Na₃Cu₃P₂ (R-3m) by r2SCAN -> volume 18.3 Å³/atom
tetragonal Y₂Ge₂O₇ by HSEsol -> volume 12.8 Å³/atom; vs measured: volume = 13.02 Å³/atom (diffraction)
MoCoB2 (Pnma) by PBEsol -> volume 8.9 Å³/atom
ordered TiSe₁.₅S₁.₅ (Pm) by r2SCAN+rVV10 -> volume 20.4 Å³/atom
MgBeSi₂As₄ (I-4) by r2SCANh -> volume 21.0 Å³/atom
ZrVP (Pnma) by r2SCAN -> volume 15.3 Å³/atom; vs measured: volume = 15.39 Å³/atom (diffraction)
BaAgIn₆ (P4/mmm) by r2SCAN -> volume 27.8 Å³/atom
delta1-LiZnPO₄ by r2SCAN -> volume 11.8 Å³/atom; vs measured: LiZnPO4 (Cc): volume = 11.97 Å³/atom (diffraction)
MgCN₂ (R-3m) by r2SCAN -> volume 10.9 Å³/atom
Ni3InSn2 (P6/mmm) by r2SCAN -> volume 17.0 Å³/atom
CdZn2Te3 (Imm2) by r2SCAN+rVV10 -> volume 30.1 Å³/atom
orthorhombic GeS (Pnma) by rev-vdW-DF2 -> volume 20.9 Å³/atom; vs measured: volume = 20.48 Å³/atom (diffraction)